[HSE] caesium bifluoride (CsHF₂), (100)-oriented film, thickness ≈ 9 Å, indices referred to the ordered cell: EA = 0.95 eV
[HSE] tetradymite-type Sb₂SeTe₂, freestanding sheet, number of layers: 3: EA = 4.33 eV
[GGA-PBEsol] tungstenite (tungsten disulphide) (P6₃/mmc, No. 194), freestanding sheet, number of layers: 2: EA = 3.98 eV; vs expt.: WS2 (R3m): electron affinity = 3.62 eV (film, 1 layer, inverse photoemission with UPS)
[PBE+D3(BJ)] LaBiO₂I₂ (P4mm, No. 99), freestanding sheet, number of layers: 3 (remark: doubtful): EA = 5.54 eV